## corundum-type titanium sesquioxide (0001), 7.0 Å film
MACE-MPA-0 (machine-learned potential) results
surface energy: 1.18 J/m2

## 3R-niobium diselenide (No. 160), 2D form, 4 layers
PBE+D3(BJ) results
work function: 5.58 eV
experiment: NbSe2 (P63/mmc): work function = 5.9 eV

## GeC, sheet
hybrid DFT (HSE06) results
ionization energy: 5.27 eV

## YSe (Immm)
DFT (PBEsol) results
density of states within about 0.4 eV of the Fermi level: 0.477 states/eV per atom
Drude plasma energy (mean over directions): 6.536 eV
resistivity times mean free path, ρλ (mean over directions): 10.32 10⁻¹⁶ Ω m²

## BiSb5Se3Te6 (Cm), sheet, 1 layer
DFT (PBE) results
electron affinity: 4.38 eV

## Bi2Sb2Se3Te3 (No. 8), 2D form, 1 layer
MACE-MPA-0+D3(BJ) (machine-learned potential) results
energy of formation: -0.18 eV/atom

## CsAg2I3 (No. 63), neutral cesium self-interstitial, 24-atom cell
DFT (PBEsol) results
largest shift of a host atom: 2.359 Å

## low cristobalite (silicon dioxide), (001) surface plane, 10.7 Å film
hybrid DFT (HSE06) results
ionization energy: 9.36 eV
experiment: SiO2 (amorphous): ionisation energy = 9.4 eV

## WPO5 (No. 129)
DFT (r2SCAN) results
remark: doubtful
density of states within about 0.4 eV of the Fermi level: 0.350 states/eV per atom

## In2Ga3As5 (No. 160), neutral indium on the gallium site (site 1 of 3), 30-atom cell
hybrid DFT (HSE06) results
theoretical widest gap near the Fermi level: 0.402 eV
theoretical gap between filled and empty levels: 0.402 eV
experiment: Ga0.6In0.4As (alloy, F-43m): band gap = 0.9 eV (polycrystal, direct, n-type, extrapolated to 0 K, optical absorption)

## Sc4AlGaN6 (C2/m)
DFT (PBEsol) results
longitudinal speed of sound in a polycrystal: 9.242 km/s
transverse speed of sound in a polycrystal: 5.474 km/s
elastic Debye temperature: 825.4 K

## Heusler MnCo2Si (No. 225), substitutional aluminum on the silicon site, 1 in 8
DFT (PBEsol) results
remark: doubtful: the average over energy may be far from the value at the Fermi level itself, and can even change the other way
spin polarisation near the Fermi level: 65.42 %

## calcium sulphide (No. 216)
HSE06@PBE results
theoretical widest gap near the Fermi level: 4.537 eV
theoretical gap between filled and empty levels: 4.537 eV
experiment: CaS (Fm-3m): band gap = 4.41 eV

## ZnInAlO4 (11-20) (No. 160), 4.9 Å film
DFT (PBE) results
surface energy: 1.12 J/m2

## FeCo5 (No. 187), substitutional manganese on the iron site, 11.1% Mn
DFT (PBEsol) results
remark: doubtful
density of states within about 0.4 eV of the Fermi level: 1.178 states/eV per atom
spin polarisation near the Fermi level: -26.14 %
net spin moment of the cell: 83.69 μB
largest spin moment on one atom: 2.313 μB

## MgPd5P (No. 123), substitutional cadmium on the magnesium site, 1 in 4
DFT (PBEsol) results
density of states within about 0.4 eV of the Fermi level: 0.333 states/eV per atom

## Zr2S3Se (P3m1), neutral Se-on-S antisite (site 2 of 3), 24-atom cell
PBE+D3(BJ) results
mean outward shift of the defect site's first shell of neighbours: 0.084 Å
largest shift of a host atom: 0.244 Å

## Hg2ZnS2Se (11-20) (No. 156), 4.2 Å film
hybrid DFT (HSE06) results
theoretical band gap: 2.45 eV

## chalcopyrite-type LiPN2 (110), 4.8 Å film
PET-OMat-S+D3(BJ) (machine-learned potential) results
surface energy: 2.34 J/m2

## titania, thin film exposing the (100) face, about 9 Å thick
HSEsol results
theoretical band gap: 3.93 eV

## GaAlSe3 (No. 161)
DFT (PBEsol) results
energy of formation: -0.61 eV/atom

## MgCdZnTe3 (10-10) (No. 186), 11.6 Å film
DFT (PBEsol) results
electron affinity: 3.77 eV

## PbZnO2 (No. 99), 2D form, 4 layers
rVV10 results
theoretical band gap: 0.00 eV

## BaBi2O4, 2D form
DFT (PBE) results
mean distance to the nearest neighbour: 2.169 Å
height between the outermost atoms: 6.510 Å
lattice constant a: 4.449 Å
lattice constant b: 7.106 Å
mean distance from Ba to its 7 nearest neighbours: 2.810 Å